DFT results

At the PET-OMat-S (machine-learned potential) level, hexagonal Nb4TaC2N3 in #187 shows a bulk modulus of 294 GPa. At the revPBE level, orthorhombic ordered Zr0.25Hf0.75N in #65 (keeping the ZrTi3N4 lattice) shows a density of states within about 0.2 eV of the Fermi level of 0.255 states/eV per atom. According to r2SCAN, trigonal Ca3P2 (calcium phosphide) in #164 has an energy of formation of -1.31 eV per atom. Experimentally, Ca3P2 (phase not stated) has a formation enthalpy of -506 kJ/mol (single crystal, 298 K). According to r2SCAN, rhombohedral ordered GaTe0.25Se0.5S0.25 in #160 has a hole mass (harmonic mean over directions) of 0.280 m_e. According to rSCAN, monoclinic HfSi3O8 in #10 has a calculated smallest direct gap of 2.375 eV. At the r2SCAN level, hexagonal KNbS2 in #194 shows a volume of 20.3 Å³ per atom. In the lab, it shows a volume of 19.65 Å³/atom (diffraction). At the PBEsol level, tetragonal PbAl2ZrO6 in #123 shows a volume of 10.2 Å³ per atom. At the PBEsol level, monoclinic GeSi3C in #8 (+3% biaxial strain parallel to (001)) shows a longest distance from Si to its first shell of neighbours of 2.400 Å and a strain normal to the (001) plane of -2.164 %. At the r2SCAN level, orthorhombic CuAlSiO4 in #24 (at 3 GPa) shows a lattice constant a of 6.704 Å, a lattice constant b of 6.686 Å, a lattice constant c of 6.631 Å, a density of 4.081 g/cm³, a mean distance to the nearest neighbour of 1.702 Å and a mean distance from the Al site to its 4 nearest neighbours of 1.769 Å. According to LDA, monoclinic MoReTe4 in #8 has a density of states within about 0.2 eV of the Fermi level of 0.416 states/eV per atom. According to WC, β-Ti3Au has an energy of formation of -0.40 eV per atom. According to RPBE, tetragonal Pt3Ni3Sn2 in #115 has an energy of formation of -0.30 eV per atom. At the PET-OMAD-S (machine-learned potential) level, tetragonal Ru2Ir2Cu3Al7 in #99 (-2.4% biaxial strain parallel to (100)) shows a volume of 12.8 Å³ per atom. According to PBE0@PBE, tetragonal YSi2TaO8 in #119 has a calculated band gap of 6.21 eV. At the r2SCAN level, monoclinic ordered Sc0.5Al0.5N in #8 shows a hole mass (harmonic mean over directions) of 2.837 m_e. At the Stillinger-Weber (force field) level, rhombohedral Cd5ZnS6 in #146 (-1% biaxial strain parallel to (0001)) shows an energy relative to the unstrained cell of 2.050 meV/atom and a mean in-plane stress, positive in tension of -1.375 GPa. According to HSEsol, calcite-type scandium borate (strained +3.6% in shear between [0001] and [1-100]) has a calculated smallest direct gap of 6.277 eV. At the PBE level, orthorhombic ordered Ca0.5Sr0.5ZrO3 in #25 shows a lowest optical phonon at the zone centre (negative if imaginary) of 77.38 cm⁻¹. According to PBE, rhombohedral ZnSiN2 (zinc silicon nitride) in #160 has a mean electron mass of 0.23 electron masses. According to PBE, orthorhombic Co8GeP5 in #63 has a volume of 11.5 Å³ per atom. According to PBEsol, NbWO4 in Cmmm (+1.2% biaxial strain in the (001) plane) has a lattice constant a of 7.072 Å, a lattice constant b of 7.124 Å, a lattice constant c of 2.741 Å, a density of 8.195 g/cm³, a mean distance to the nearest neighbour of 2.008 Å and a shortest distance from W to its first shell of neighbours of 1.971 Å. According to PBEsol, orthorhombic ordered Mn2In0.5Al0.5B2 in #65 (spin-unpolarized) has a volume of 9.6 Å³ per atom. According to vdW-DF-cx, a two-dimensional (2D) nanosheet of ZrSeTe (biaxially strained in plane by +1.5%) has a calculated band gap of 0.00 eV. At the PBE level, LiGaS2 in Pca21 shows a mean electron mass of 0.38 electron masses.